When SrAuScS3 in Pnma is calculated with DFT (r2SCAN), the electron band mass is 0.62 m₀.

We ran DFT (r2SCAN) on Ni6GaTe2 in I4mm and found that its ħω_p is 2.76 eV, its root-mean-square Fermi velocity is 2.90 ×10⁵ m/s, its figure of merit ρ_0λ is 19.7 ×10⁻¹⁶ Ω m², its smallest principal plasma frequency is 1.67 eV, its highest plasma frequency ω_p in any direction is 3.17 eV and its ρλ along the most favorable axis is 15.1 ×10⁻¹⁶ Ω m².

We ran DFT (r2SCAN) on Li3SmTb2S6 in C2/m and found that its electron m* (∥ b) is 0.44 m₀, its effective electron mass in the a direction is 0.44 m₀ and its m_e* (⊥ ab) is 0.54 m₀.

When ScNb3C4 in Cmmm is calculated with DFT (r2SCAN), the incompressibility is 276 GPa.

We ran hybrid DFT (HSE06) on Sr2CoFeO6 in I4/mmm and found that its calculated energy band gap is 0.00 eV.

We ran DFT (r2SCAN) on clinopyroxene CaMgGe2O6 and found that its mean net atomic charge of Ca from Bader analysis is 1.64 e, its mean net atomic charge of Mg from Bader analysis is 1.77 e, its mean net atomic charge of Ge from Bader analysis is 2.45 e and its mean net atomic charge of O from Bader analysis is -1.39 e.

We ran DFT (r2SCAN) on rutile TaO2 in P4_2/mnm and found that its Im ε_inter at ħω = 3 eV is 0.29 and its Im ε_inter at ħω = 5 eV is 3.0.

We ran DFT (r2SCAN) on Th2Ni2Te in C2/m and found that its unscreened Drude plasma frequency ħω_p is 1.35 eV, its lowest unscreened intraband plasma energy over electric-field directions is 1.20 eV, its lowest plasmon frequency is 14.41 eV, its solar absorptivity of the opaque material is 53 %, its visible light transmission (VLT) through a 10 nm film is 31 % and its width of the hyperbolic frequency range is 0.00 eV.

We ran DFT (r2SCAN) on the 119Sn Mössbauer spectrum of Ba4SnBi in I41/amd and found that its chemical isomer shift of tin relative to SnO2 or CaSnO3 is 1.88 mm/s and its tin quadrupole splitting Δ is -0.02 mm/s.

We ran DFT (r2SCAN) on Hf3NiSb7 in Pnma and found that its electric field gradient V_zz at Ni is 1.62 ×10²¹ V/m², its EFG asymmetry parameter η at the Ni site is 0.88, its magnitude of the Ni quadrupole coupling constant is 6.34 MHz and its highest NQR transition frequency for Ni is 3.56 MHz.

When Mg8Pd2Pt in Immm is calculated with DFT (r2SCAN), the stiffness coefficient c11 is 110 GPa, the stiffness coefficient c12 is 56.2 GPa, the stiffness coefficient c13 is 55.1 GPa, the stiffness coefficient c22 is 89.9 GPa, the stiffness coefficient c23 is 62.7 GPa and the stiffness coefficient c33 is 94.5 GPa.

When La3NiPd3 in Imm2 is calculated with DFT (r2SCAN), the calculated energy band gap is 0.00 eV.

We ran DFT (r2SCAN) on YPt4Ga in Cmcm and found that its N(E_F) with SOC is 0.39 per eV per atom.

When LaY3In4 in Pmma is calculated with DFT (r2SCAN), the nearest-neighbour Y–In distance is 3.24 Å and the nearest-neighbour La–In distance is 3.36 Å.

When MnCrO4 in P21/c is calculated with r²SCAN+U, the cell volume per atom is 12.5 Å^3/atom. Experiment gives MnCrO4 (Cmcm) a volume of 12.84 Å³/atom (298 K, diffraction).

We ran r²SCAN shifted to the HSE06 gap on Sr2YPuO6 in P21/c and found that its refractive index n (λ → ∞) is 1.97, its high-frequency dielectric constant is 3.86, its refractive index n (λ = 589 nm) is 2.01, its long-wavelength refractive-index anisotropy is 0.015, its birefringence at a wavelength of 589 nm is 0.017 and its V_d is 32.